First-principles data

Formula  Space group  Method  G [GPa]  Young's modulus [GPa]  observed
rhombohedral PbInO$_{2}$  R$\bar{3}$m  DFT-LDA  38  102  -
tetragonal MnCo$_{5}$Ge$_{2}$  I4/mmm  DFT (r2SCAN)  74  193  -
orthorhombic Ca$_{2}$Pt$_{2}$Al  Fdd2  DFT (r2SCAN)  36  95  -
mullite-type Bi$_{2}$Ga$_{4}$O$_{9}$  -  r2SCAN+rVV10  58  148  -
Ca2CuIn3  Cm  DFT (r2SCAN)  29  72  -
D03 Ta3W  Fm-3m  DFT (PBEsol)  77  208  -
orthorhombic YTaN$_{2}$  Pnma  DFT (PBEsol)  148  368  -
cubic magnesium fluoride  Pa$\bar{3}$  r2SCAN+rVV10  64  164  MgF2 (P42/mnm): shear modulus = 54.7 GPa (298 K, ultrasonic pulse superposition), Young's modulus = 140 GPa (single crystal)
KLa2Se3  P-3m1  r2SCAN+rVV10  26  66  -
tetragonal In$_{2}$GaAs$_{3}$  I$\bar{4}$m2  r2SCAN+rVV10  33  85  -
tetragonal CdGa$_{2}$SnAs$_{4}$  I$\bar{4}$  r2SCAN+rVV10  35  89  -
trigonal Y$_{3}$C$_{2}$  P$\bar{3}$m1  r2SCAN+rVV10  30  77  -